LaGaBi₂O₆ (R3) by PBE → stiffness matrix element C33 85.02 GPa, stiffness matrix element C44 38.29 GPa, Poisson's ratio from the Hill-averaged bulk and shear moduli 0.334, polycrystalline longitudinal elastic wave velocity v_l 4.180 km/s, aggregate shear-wave velocity V_S 2.085 km/s, Debye characteristic temperature from elastic data 280.5 K
GaAlAsSb (P3m1), cell parameters taken from GaAlPSb by PBE+D3 → stiffness matrix element C33 149.5 GPa, stiffness matrix element C44 26.40 GPa, Poisson's ratio from the Hill-averaged bulk and shear moduli 0.299, polycrystalline longitudinal elastic wave velocity v_l 4.958 km/s, aggregate shear-wave velocity V_S 2.654 km/s, Debye characteristic temperature from elastic data 301.7 K
Cd₃SeTe₂ (P3m1) by PBE → stiffness matrix element C33 63.94 GPa, stiffness matrix element C44 11.89 GPa, Poisson's ratio from the Hill-averaged bulk and shear moduli 0.340, polycrystalline longitudinal elastic wave velocity v_l 3.206 km/s, aggregate shear-wave velocity V_S 1.581 km/s, Debye characteristic temperature from elastic data 163.0 K
rutile-type iridium dioxide by r²SCAN+D3(BJ)-ATM → stiffness matrix element C33 676.1 GPa, stiffness matrix element C44 116.7 GPa
rutile stannic oxide by PBEsol → stiffness matrix element C33 409.6 GPa, stiffness matrix element C44 90.94 GPa, Poisson's ratio from the Hill-averaged bulk and shear moduli 0.300, polycrystalline longitudinal elastic wave velocity v_l 6.744 km/s, aggregate shear-wave velocity V_S 3.605 km/s, Debye characteristic temperature from elastic data 521.9 K [measured: C33 449.6 GPa (single crystal), C44 103.7 GPa (single crystal), Poisson's ratio 0.29 (298 K), longitudinal speed of sound 7.02 km/s (rutile), transverse speed of sound 3.75 km/s (polycrystal, ultrasonic), Debye temperature 555 K (single crystal, from elastic constants, from ultrasonic elastic constants)]
gallium tantalate (I4₁/amd) by r²SCAN → stiffness matrix element C33 493.9 GPa, stiffness matrix element C44 76.69 GPa, Poisson's ratio from the Hill-averaged bulk and shear moduli 0.351, polycrystalline longitudinal elastic wave velocity v_l 6.857 km/s, aggregate shear-wave velocity V_S 3.286 km/s, Debye characteristic temperature from elastic data 494.3 K
BaIn₂SbP (P6₃mc) by PBE → stiffness matrix element C33 68.92 GPa, stiffness matrix element C44 23.60 GPa, polycrystalline longitudinal elastic wave velocity v_l 3.602 km/s, harmonic average of the effective mass of holes over crystal directions 0.254 m0
tetragonal hafnium dioxide by r²SCAN → stiffness matrix element C33 333.1 GPa, stiffness matrix element C44 22.75 GPa, Poisson's ratio from the Hill-averaged bulk and shear moduli 0.346 [measured: HfO2 (phase not stated): Poisson's ratio 0.2]
YAlN2 (P3m1) by PBEsol → stiffness matrix element C33 206.2 GPa, stiffness matrix element C44 35.07 GPa, Poisson's ratio from the Hill-averaged bulk and shear moduli 0.360, polycrystalline longitudinal elastic wave velocity v_l 6.780 km/s, aggregate shear-wave velocity V_S 3.168 km/s, Debye characteristic temperature from elastic data 439.7 K
MgGa₂P₂ (R3̄m) by PBE → stiffness matrix element C33 131.8 GPa, stiffness matrix element C44 32.91 GPa
hexagonal sodium antimonide (P6₃/mmc) by r²SCAN → stiffness matrix element C33 50.66 GPa, stiffness matrix element C44 9.36 GPa, Poisson's ratio from the Hill-averaged bulk and shear moduli 0.231, polycrystalline longitudinal elastic wave velocity v_l 3.824 km/s, aggregate shear-wave velocity V_S 2.261 km/s, Debye characteristic temperature from elastic data 242.1 K
Rb₂ThF₆ (P6̄2m) by r²SCAN → stiffness matrix element C33 125.4 GPa, stiffness matrix element C44 15.98 GPa, Poisson's ratio from the Hill-averaged bulk and shear moduli 0.312, polycrystalline longitudinal elastic wave velocity v_l 3.684 km/s, aggregate shear-wave velocity V_S 1.927 km/s, Debye characteristic temperature from elastic data 248.0 K
2H-silicon carbide, wurtzite input cell by PBE → stiffness matrix element C33 531.7 GPa, stiffness matrix element C44 149.8 GPa, energy difference ΔE with respect to the P63mc phase 3.66 meV/atom
InGa₂As₃ (P6₃mc) by r²SCAN → stiffness matrix element C33 148.0 GPa, stiffness matrix element C44 31.34 GPa, Poisson's ratio from the Hill-averaged bulk and shear moduli 0.254, calculated Vickers hardness (empirical relation) 5.794 GPa, polycrystalline longitudinal elastic wave velocity v_l 4.652 km/s, aggregate shear-wave velocity V_S 2.670 km/s
InAlSb2 (P-4m2) by revPBE+D3(BJ) → stiffness matrix element C33 71.29 GPa, stiffness matrix element C44 31.97 GPa, Poisson's ratio from the Hill-averaged bulk and shear moduli 0.288, calculated Vickers hardness (empirical relation) 3.735 GPa, polycrystalline longitudinal elastic wave velocity v_l 4.035 km/s, aggregate shear-wave velocity V_S 2.201 km/s
Zr₃Si₃N₈ (P6̄) by PBE → stiffness matrix element C33 290.7 GPa, stiffness matrix element C44 26.50 GPa, Poisson's ratio from the Hill-averaged bulk and shear moduli 0.379, polycrystalline longitudinal elastic wave velocity v_l 6.892 km/s, aggregate shear-wave velocity V_S 3.046 km/s, Debye characteristic temperature from elastic data 426.1 K
In₂GaP₃ (P3m1) by PBE → stiffness matrix element C33 129.4 GPa, stiffness matrix element C44 31.45 GPa
gallium(III) nitride by LDA → stiffness matrix element C33 402.5 GPa, stiffness matrix element C44 94.62 GPa, Poisson's ratio from the Hill-averaged bulk and shear moduli 0.264, calculated Vickers hardness (empirical relation) 16.82 GPa, polycrystalline longitudinal elastic wave velocity v_l 7.487 km/s, aggregate shear-wave velocity V_S 4.240 km/s [measured: C33 398 GPa (wurtzite), C44 101 GPa (wurtzite), Poisson's ratio 0.183 (298 K), Vickers hardness 15.1 GPa, longitudinal speed of sound 8 km/s (wurtzite), transverse speed of sound 4.44 km/s (from the single-crystal elastic constants)]
CsInMoWO₈ (P3m1) by PBE → stiffness matrix element C33 16.77 GPa, stiffness matrix element C44 11.09 GPa, Poisson's ratio from the Hill-averaged bulk and shear moduli 0.244, polycrystalline longitudinal elastic wave velocity v_l 3.086 km/s, aggregate shear-wave velocity V_S 1.795 km/s, Debye characteristic temperature from elastic data 213.0 K
LaSc₂N₃ (P3̄m1) by r²SCAN → stiffness matrix element C33 378.9 GPa, stiffness matrix element C44 112.5 GPa
Ag₂Hg (P6/mmm) by PBE → stiffness matrix element C33 140.8 GPa, stiffness matrix element C44 2.52 GPa, Poisson's ratio from the Hill-averaged bulk and shear moduli 0.433
caesium sulphide (P6₃/mmc), cell parameters taken from Cs₂Se by PBE+D3 → stiffness matrix element C33 16.38 GPa, stiffness matrix element C44 9.70 GPa
Zn₃S₂Te (I4̄m2) by WC → stiffness matrix element C33 83.92 GPa, stiffness matrix element C44 32.70 GPa, Poisson's ratio from the Hill-averaged bulk and shear moduli 0.330, polycrystalline longitudinal elastic wave velocity v_l 4.541 km/s, aggregate shear-wave velocity V_S 2.288 km/s, Debye characteristic temperature from elastic data 270.9 K
Cd₂HgSe₃ (P3m1) by r²SCAN → stiffness matrix element C33 79.71 GPa, stiffness matrix element C44 12.62 GPa, Poisson's ratio from the Hill-averaged bulk and shear moduli 0.369, polycrystalline longitudinal elastic wave velocity v_l 3.356 km/s, aggregate shear-wave velocity V_S 1.530 km/s, Debye characteristic temperature from elastic data 166.7 K